First-principles data

aluminum molybdate (space group R-3c, no. 167) was studied in r2SCAN, where its calculated band-gap energy equals 4.16 eV.
Within r²SCAN+rVV10, the (011) surface of Cs2PdTe2 (space group Immm) is found to have a surface energy γ of 0.30 J/m2.
Within an estimate of Ce³⁺'s light (PBEsol ΔSCF and a learned potential's force constants, scaled to measurement), LiCa4B3N6 (space group Im-3m, no. 229) is found to have an estimated Eem (Ce³⁺, 5d→4f) of 2.36 eV.
Measurements on CuAl (C2/m) find a formation enthalpy of -9.8 kcal/mol (298 K). Within r2SCAN, CuAl intermetallic (space group Pm-3m, no. 221) is found to have an enthalpy of formation of -0.17 eV/atom.
La11Se12S4 (space group P-4) was studied in PBEsol, where its enthalpy of formation equals -2.09 eV/atom.
Within r²SCAN+rVV10, Cu3HgTi24Se48I (space group Pm) is found to have a mean atomic volume of 24.3 Å3/atom.
Zn4Fe2Al3Ta3N12 (space group Pc) was studied in r2SCAN, where its largest atom-resolved magnetic moment equals 3.31 μ_B, its magnetization equals 0.00 T and its energy change from FM to the most stable non-FM ordering equals -40 meV per magnetic atom.
Mg2PtAl intermetallic (space group P6_3/mmc, no. 194) was studied in r2SCAN, where its mean atomic volume equals 17.7 Å3/atom.
a (001)-oriented Pb3Bi24ThTe12Se12S4 surface (space group Cm, no. 8) was studied in r2SCAN, where its r2SCAN E_ads(H2O, molecular) equals -0.13 eV.
a (10-10)-oriented indium(III) nitride surface was studied in r2SCAN, where its ionization potential (IP) equals 5.24 eV.
TiNi8Rh3Pt5Zn2Al13 (space group P1) was studied in r2SCAN, where its calculated density equals 9.09 g/cm3, its ΔE vs. competing phases equals 57 meV per atom, its cohesive energy equals 5.05 eV/atom and its DOS(EF) equals 0.49 per eV per atom.
Within r²SCAN+rVV10, a neutral Te vacancy in BaAcAgTe3 (space group Pnma) (Te-rich) is found to have a formation energy E_f of 3.30 eV.